Computed values

1. MoSeTe, sheet: HSE06@PBE calculated smallest valence-to-conduction band gap at the same k-point 1.691 eV
2. CsHS [P21/m]: HSE06 hybrid DFT calculated smallest valence-to-conduction band gap at the same k-point 4.206 eV
3. Sb4Ta2O11 [P-1]: GW (G0W0 from r²SCAN) calculated smallest valence-to-conduction band gap at the same k-point 4.061 eV
4. strontium molybdenum oxide Sr3MoO6 [C2/m], uniaxial strain ∥ [010]: -0.75%: mBEEF calculated smallest valence-to-conduction band gap at the same k-point 2.934 eV
5. spinel Al2CdO4, under 4 GPa: HSE06 hybrid DFT calculated smallest valence-to-conduction band gap at the same k-point 4.634 eV, Voigt–Reuss–Hill shear modulus 74.66 GPa, Hill Young's modulus E_H 200.6 GPa, C11 268.3 GPa, C12 185.9 GPa, C44 111.1 GPa
6. barium zinc sulfide Ba2ZnS3 [Pnma], (001) plane strained biaxially by +1.6%: optB88-vdW calculated smallest valence-to-conduction band gap at the same k-point 1.988 eV [measured: unstrained Ba2ZnS3 (Pnma): band gap 3.18 eV (powder, optical absorption spectrum)]
7. CSe2 [Pbcn]: optB88-vdW calculated smallest valence-to-conduction band gap at the same k-point 1.957 eV
8. Ge2Bi2S5 [Cm]: HSE06 hybrid DFT calculated smallest valence-to-conduction band gap at the same k-point 1.078 eV